{"formula": "marcasite-type iron diselenide", "sg": "Pnnm", "xc": "rVV10", "isotropic shear modulus [GPa]": 83.6, "isotropic Young's modulus [GPa]": 200, "isotropic Poisson's ratio": 0.197, "elastic constant C11 [GPa]": 200, "elastic constant C12 [GPa]": 40.8, "elastic constant C13 [GPa]": 76.7}
{"formula": "skutterudite rhodium triarsenide", "xc": "HSE06+D3", "isotropic shear modulus [GPa]": 92.9, "isotropic Young's modulus [GPa]": 231, "isotropic Poisson's ratio": 0.242, "elastic constant C11 [GPa]": 284, "elastic constant C12 [GPa]": 82.0, "elastic constant C13 [GPa]": 82.0}
{"formula": "cubic neodymium hexaboride", "sg": "Pm-3m", "xc": "MS2", "isotropic shear modulus [GPa]": 115, "isotropic Young's modulus [GPa]": 286, "isotropic Poisson's ratio": 0.242, "elastic constant C11 [GPa]": 497, "elastic constant C12 [GPa]": 29.1, "elastic constant C13 [GPa]": 29.1, "measured": "C11 = 469 GPa (single crystal, 200 K, ultrasonic), C12 = 73 GPa (single crystal, 200 K, ultrasonic)"}
{"formula": "scheelite lutetium lithium fluoride", "xc": "r2SCAN", "isotropic shear modulus [GPa]": 37.3, "isotropic Young's modulus [GPa]": 99.2, "isotropic Poisson's ratio": 0.328, "elastic constant C11 [GPa]": 142, "elastic constant C12 [GPa]": 62.5, "elastic constant C13 [GPa]": 70.7}
{"formula": "skutterudite CoAs3", "sg": "Im-3", "xc": "B3LYP", "isotropic shear modulus [GPa]": 90.9, "isotropic Young's modulus [GPa]": 211, "isotropic Poisson's ratio": 0.162, "elastic constant C11 [GPa]": 241, "elastic constant C12 [GPa]": 35.9, "elastic constant C13 [GPa]": 35.9}
{"formula": "rock-salt TiN", "sg": "Fm-3m", "xc": "revTPSS", "isotropic shear modulus [GPa]": 197, "isotropic Young's modulus [GPa]": 483, "isotropic Poisson's ratio": 0.224, "elastic constant C11 [GPa]": 635, "elastic constant C12 [GPa]": 121, "elastic constant C13 [GPa]": 121, "measured": "shear modulus = 192 GPa (cubic), Young's modulus = 440 GPa, Poisson's ratio = 0.25, C11 = 625 GPa (cubic), C12 = 171 GPa (cubic)"}
{"formula": "half-Heusler titanium nickel stannide", "xc": "r2SCAN+rVV10", "isotropic shear modulus [GPa]": 78.3, "isotropic Young's modulus [GPa]": 198, "isotropic Poisson's ratio": 0.266, "elastic constant C11 [GPa]": 254, "elastic constant C12 [GPa]": 84.8, "elastic constant C13 [GPa]": 84.8, "measured": "shear modulus = 67.5 GPa (half-Heusler, isotropic polycrystal, printed as c44, RUS), Young's modulus = 171.6 GPa (half-Heusler, polycrystal, RUS), Poisson's ratio = 0.271 (half-Heusler, polycrystal, RUS)"}
{"formula": "gamma-Ni31Si12", "xc": "HSE06+D3", "isotropic shear modulus [GPa]": 80.4, "isotropic Young's modulus [GPa]": 217, "isotropic Poisson's ratio": 0.352, "elastic constant C11 [GPa]": 365, "elastic constant C12 [GPa]": 199, "elastic constant C13 [GPa]": 182, "measured": "Ni31Si12 (P321): Young's modulus = 177 GPa (average in polycrystalline thin film)"}
{"formula": "tetragonal zinc(II) fluoride", "xc": "r2SCAN+D4", "isotropic shear modulus [GPa]": 36.3, "isotropic Young's modulus [GPa]": 98.8, "isotropic Poisson's ratio": 0.362, "elastic constant C11 [GPa]": 132, "elastic constant C12 [GPa]": 109, "elastic constant C13 [GPa]": 99.3, "measured": "shear modulus = 39.37 GPa (rutile, 296 K, Hill average from single-crystal elastic constants, ultrasonic pulse), Poisson's ratio = 0.341 (rutile, 298 K, Hill average of single-crystal constants, ultrasonic pulse), C11 = 125.5 GPa, C12 = 91.8 GPa, C13 = 83 GPa"}
{"formula": "cubic cobaltosic oxide", "sg": "Fd-3m", "xc": "vdW-DF-cx", "isotropic shear modulus [GPa]": 80.0, "isotropic Young's modulus [GPa]": 215, "isotropic Poisson's ratio": 0.341, "elastic constant C11 [GPa]": 317, "elastic constant C12 [GPa]": 178, "elastic constant C13 [GPa]": 178, "measured": "shear modulus = 83.7 GPa (polycrystal, 295 K, resonant ultrasound spectroscopy), Young's modulus = 219 GPa (polycrystal, 295 K, resonant ultrasound spectroscopy), Poisson's ratio = 0.308 (polycrystal, 295 K, resonant ultrasound spectroscopy)"}
{"formula": "chalcopyrite copper gallium ditelluride", "sg": "I-42d", "xc": "HSEsol", "isotropic shear modulus [GPa]": 28.8, "isotropic Young's modulus [GPa]": 74.1, "isotropic Poisson's ratio": 0.287, "elastic constant C11 [GPa]": 82.9, "elastic constant C12 [GPa]": 45.0, "elastic constant C13 [GPa]": 45.7, "measured": "Young's modulus = 60.4 GPa (chalcopyrite, ultrasound)"}
{"formula": "orthorhombic magnesium ferrite", "sg": "Imma", "xc": "r2SCAN", "isotropic shear modulus [GPa]": 82.4, "isotropic Young's modulus [GPa]": 215, "isotropic Poisson's ratio": 0.304, "measured": "MgFe2O4 (alloy, Fd-3m): shear modulus = 80.1 GPa (ultrasonics at 300 MPa)"}